Simulation summary

SrCaMoWO8 (I-4), +2% biaxial strain in the (001) plane; GGA-PBE; theoretical E$_{g}$: 3.7 eV
Ga$_{3}$PAs$_{2}$ (#156), P3m1 configuration, 33% heteroatomic pairs; GGA-PBEsol; theoretical E$_{g}$: 0.7 eV
Ca$_{3}$SiSe (#156); GGA-PBEsol; theoretical E$_{g}$: 0.7 eV
HfTaNb4N6 (P3m1); GGA-PBE; theoretical E$_{g}$: 0.0 eV
Li2ClI (Amm2), on the lattice of In2ClI; LDA; theoretical E$_{g}$: 3.1 eV
Ge3Si11 (Imm2), +3% uniaxial strain along [100]; r²SCAN; theoretical E$_{g}$: 0.4 eV
SnCdSSe, sheet; GGA-PBEsol; theoretical E$_{g}$: 0.6 eV
Y$_{4}$Bi$_{3}$Sb (#221); optB88-vdW; theoretical E$_{g}$: 0.0 eV
ScN (P63/mmc); HSE; theoretical E$_{g}$: 1.1 eV; vs experiment: ScN (Fm-3m): band gap 0.9 eV
Ti$_{2}$TaVSi$_{4}$ (#47); rSCAN; theoretical E$_{g}$: 0.0 eV
tungsten(VI) dichloride dioxide (#26), ε_[100] = -2%, uniaxial; LDA; theoretical E$_{g}$: 1.6 eV; vs experiment: unstrained WO2Cl2 (Cc): band gap 2.8 eV (UV-vis diffuse reflectance)
CsLiTa2O6 (R3m); HSE06@PBE; theoretical E$_{g}$: 4.5 eV
cadmium sulphide (#216), using the CdSe cell parameters; GW (G0W0@PBE); theoretical E$_{g}$: 1.4 eV; vs experiment: unstrained CdS (zincblende, F-43m): band gap 2.53 eV
Al$_{2}$NP (#156), biaxially strained by +1.2% in the (0001) plane; RPBE; theoretical E$_{g}$: 0.0 eV
Ge4SSeTe2 (Pm), Pm order with 17% unlike pairs; r2SCANh; theoretical E$_{g}$: 0.8 eV
AuSn8Sb (C222), -1.6% biaxial strain in the (001) plane; SCAN; theoretical E$_{g}$: 0.0 eV